Simulation summary

crystal; symmetry; system; measured; theory; remark; result
rhombohedral Sn2SeS3; R-3m, #166; -; -; mBEEF; -; average volume per atom 24.9 Å³/atom
orthorhombic PbCu2O3; Cmmm, #65; -; -; hybrid DFT (HSE06); -; calculated VBM–CBM gap 0.00 eV
hexagonal K2AgCuTe2; P-6m2, #187; -; -; mBEEF; -; hole effective mass mh* harmonically averaged over directions 0.175 m₀
SrYInSnO6; R3; -; -; MACE-MPA-0 (machine-learned potential); -; bulk modulus B 125 GPa
tetragonal sodium hydrogen sulfide (NaHS); I4/m, #87; -; -; DFT (PBEsol); -; εs 10.4
tetragonal zinc silicon nitride (ZnSiN2); I-42d, #122; ε_biax = +2.4% in the (001) plane; ZnSiN2 (Pna21): refractive index = 2.205 (film, at 676.4 nm, along c, TE max guided mode, assumed to be n_z); HSE06+BSE; -; 589 nm refractive index with excitonic contributions included 2.330
rhombohedral Cd5Se2Te3; R3m, #160; -; -; PET-OMAD-S+D3(BJ) (machine-learned potential); -; enthalpy of formation -0.34 eV/atom
orthorhombic Sc2Ru2Al; Immm, #71; ε_biax = +1.6% in the (001) plane; -; DFT (r2SCAN); -; "a-axis lattice constant 4.112 Å; b-axis lattice constant 5.665 Å; length of lattice vector c 7.666 Å; volumetric mass density 5.934 g/cc; mean distance to the closest neighbouring atom 2.625 Å; shortest Al–X distance (X in the first shell) 2.581 Å"
tetragonal Mg3Cu2In; P4/mmm, #123; ε_biax = +0.75% in the (001) plane; -; DFT (PBEsol); -; electronic density of states near the Fermi level (within about 0.2 eV) 0.301 states/eV per atom
monoclinic K2BaCd2O4; C2/m, #12; -; -; DFT (PBEsol); -; bulk modulus B 45 GPa
rhombohedral Pb4SnSe3Te2; R3m, #160; -; -; GFN1-xTB (tight binding); without LO-TO splitting; top zone-centre optical mode 194 cm-1
orthorhombic SnPbSeTe; Pmn2_1, #31; -; -; hybrid DFT (HSE06); -; calculated lowest direct bandgap 1.034 eV
tetragonal Rh2ZnGe; P4/mmm, #123; -; -; hybrid DFT (HSE06); -; bulk modulus B 198 GPa
In2Ga2As3Sb; P3m1; -; -; DFT (PBEsol); -; lowest optical phonon frequency at Γ (imaginary shown as negative) 27.55 cm-1
monoclinic In3AlAs4; Pm, #6; -; -; GW (G0W0 from HSE06); -; calculated lowest direct bandgap 1.085 eV
orthorhombic Ga2BN2P; Imm2, #44; +2% [001] uniaxial strain, lateral dimensions fixed; -; AM05; -; calculated VBM–CBM gap 1.22 eV
Rh2CuGe; Fm-3m; -; -; PET-OMAD-S (machine-learned potential); -; average volume per atom 12.9 Å³/atom
tetragonal LaAuAl6; P4/mmm, #123; -; -; DFT (PBEsol); -; enthalpy of formation -0.38 eV/atom
hexagonal ScZrSnN; P6_3mc, #186; -; -; WC; -; electronic density of states near the Fermi level (within about 0.2 eV) 0.410 states/eV per atom
rock-salt indium(III) nitride; -; -; -; DFT (LDA); -; electronic density of states near the Fermi level (within about 0.4 eV) 0.164 states/eV per atom
trigonal GaAl2P2Sb; P3m1, #156; -; -; PET-MAD-S 1.6 (machine-learned potential); -; enthalpy of formation -0.49 eV/atom
tetragonal Ca2La2Ir; P4/mmm, #123; -; -; DFT (r2SCAN); -; enthalpy of formation -0.38 eV/atom
4H-zinc sulphide; -; [0001] axis strained uniaxially by +1%; unstrained ZnS (4-layer polytype, P63mc): volume = 19.81 Å³/atom (diffraction); Stillinger-Weber (force field); -; average volume per atom 19.8 Å³/atom
orthorhombic InAlPAs; Pmm2, #25; -; -; TASK; -; calculated lowest direct bandgap 1.890 eV
SrMgBr2; R-3m; -; -; DFT (r2SCAN); -; calculated lowest direct bandgap 1.140 eV
cubic HfIr7; Fm-3m, #225; -; -; hybrid DFT (HSE06); -; electronic density of states near the Fermi level (within about 0.2 eV) 0.712 states/eV per atom
BeZn4Se2Te3; Cm; -; -; PBEsol+U; -; average volume per atom 24.1 Å³/atom
rhombohedral Ge4S3Te; R3m, #160; -; -; PET-OMAD-S (machine-learned potential); without LO-TO splitting; top zone-centre optical mode 313 cm-1
hexagonal WSi2; P6222; -0.8% uniaxial strain along [11-20]; -; DFT (r2SCAN); -; lowest optical phonon frequency at Γ (imaginary shown as negative) 161.4 cm-1
rhombohedral CuBiS2; R-3m, #166; -; -; DFT (r2SCAN); -; "lowest optical phonon frequency at Γ (imaginary shown as negative) 47.44 cm-1; mean clamped-ion dielectric constant 8.517; orientationally averaged refractive index in the long-wavelength limit 2.918"
orthorhombic indium monoselenide (InSe); Pnnm, #58; -; InSe (γ (3R), R3m): highest zone-centre phonon = 225 cm⁻¹ (single crystal, A1 nonpolar mode, Raman scattering); r2SCAN+D4; without LO-TO splitting; top zone-centre optical mode 236 cm-1
rhombohedral FeSnF6; R-3, #148; -; c = 14.06 Å (powder, uncertain last digit); DFT (r2SCAN); -; "volumetric mass density 4.359 g/cc; mean distance to the closest neighbouring atom 1.992 Å; length of lattice vector c 14.08 Å; ⟨d⟩ from the Fe site to its 6 NNs 2.047 Å"